We ran SevenNet-l3i5+D3(BJ) (machine-learned potential) on ClFILu in R3m (remark: without LO-TO splitting) and found that its highest zone-center phonon is 307 cm-1.

When Li2S4SiZn in I-42m is calculated with GGA-PBEsol, the volume is 18.8 Å³/atom.

We ran r²SCAN on CdLa2O6Pb in R3 and found that its lowest optical phonon at the zone centre (negative if imaginary) is 107.6 cm⁻¹, its mean electronic relative permittivity is 4.932, its long-wavelength refractive index (mean over directions) is 2.221 and its birefringence (extraordinary less ordinary index) is -0.080.

When CsGeSbI6 in P312 (at 3 GPa) is calculated with HSE, the lattice constant a is 7.637 Å, the lattice constant c is 7.336 Å, the density is 4.879 g/cm³, the mean distance to the nearest neighbour is 3.010 Å, the shortest distance from Sb to its first shell of neighbours is 2.976 Å and the longest distance from Sb to its first shell of neighbours is 2.976 Å.

When C4Si3Ti in P3m1 ([1-100] axis strained uniaxially by +1.6%) is calculated with r²SCAN, the volume is 11.1 Å³/atom.

When Au2AgGa in I4/mmm is calculated with r²SCAN, the formation energy is -0.06 eV/atom.

We ran HSE on SrAgO2 in P4/mmm and found that its formation energy is -1.39 eV/atom.

When delta′-dititanium nitride in I41/amd (biaxially strained by -3% in the (100) plane) is calculated with PET-OMAD-S (machine-learned potential), the energy relative to the unstrained cell is 23.45 meV/atom and the mean in-plane stress, positive in tension is -10.71 GPa.

When AgPd3Zr2 in P4mm is calculated with AM05, the computed band gap is 0.00 eV.

We ran r²SCAN on Cl4HgPbTl2 in C2/m (biaxially strained by -2% in the (100) plane) and found that its lattice constant a is 13.97 Å, its lattice constant b is 4.284 Å, its lattice constant c is 8.824 Å, its density is 6.444 g/cm³, its mean distance to the nearest neighbour is 3.007 Å and its shortest distance from Cl to its first shell of neighbours is 2.875 Å.

We ran HSE on BaO3Ta in Cmmm (fixed SrTaO3 cell) and found that its computed band gap is 0.00 eV.

When A15 trivanadium silicide in Pm-3n ([110] axis strained uniaxially by -2%) is calculated with r²SCAN, the lowest optical phonon at the zone centre (negative if imaginary) is 109.4 cm⁻¹.

We ran LAK on GeSi5Ta2W in C2 (remark: doubtful: it includes the strain energy of another functional's geometry) and found that its formation energy is -0.21 eV/atom.

We ran GGA-PBEsol on HfMgPtRh in I-4m2 and found that its formation energy is -0.88 eV/atom.

When CaMnSi2O6 in R-3 (-3% uniaxial strain along [11-20], other dimensions held) is calculated with r2SCAN+rVV10, the computed band gap is 1.45 eV.

When rock-salt zirconium nitride in Fm-3m (sheared by +6.75% between the [001] and [110] axes) is calculated with HISS (remark: doubtful), the energy relative to the unstrained cell is 22.57 meV/atom.

When Pb3SSeTe in Cmcm is calculated with HSE, the computed band gap is 0.67 eV.

We ran r2SCAN+D3(BJ) on α-AuF6O2 (at 2 GPa) and found that its largest spin moment on one atom is 0.336 μB.

When rock-salt strontium oxide in Fm-3m ([001] axis strained uniaxially by +2.25%) is calculated with r²SCAN (remark: without LO-TO splitting), the highest zone-center phonon is 230 cm-1. In the lab, unstrained SrO (Fm-3m) shows a highest zone-centre phonon of 227 cm⁻¹ (infrared dielectric response).

When C4TaWZr2 in P2/m is calculated with GGA-PBEsol, the mean distance to the nearest neighbour is 2.230 Å, the lattice constant a is 5.513 Å, the lattice constant b is 3.184 Å, the lattice constant c is 5.550 Å, the β of the conventional cell is 109.3 ° and the mean distance from the Zr site to its 6 nearest neighbours is 2.306 Å.

When Cu2GeS2Te in Imm2 (-1% uniaxial strain along [010]) is calculated with SevenNet-l3i5 (machine-learned potential), the volume is 21.4 Å³/atom.

We ran GGA-PBEsol on CdCsO4RbZr in I-4 and found that its volume is 20.9 Å³/atom.

When Mg2OS in Cmmm (sheared by +5.4% between the [010] and [100] axes) is calculated with LDA, the lowest optical phonon at the zone centre (negative if imaginary) is 53.26 cm⁻¹, the mean electronic relative permittivity is 3.750 and the long-wavelength refractive index (mean over directions) is 1.937.

When AgF2Na in P21/m ([100] axis strained uniaxially by -1%) is calculated with r2SCAN+D3(BJ), the computed smallest direct gap is 1.815 eV.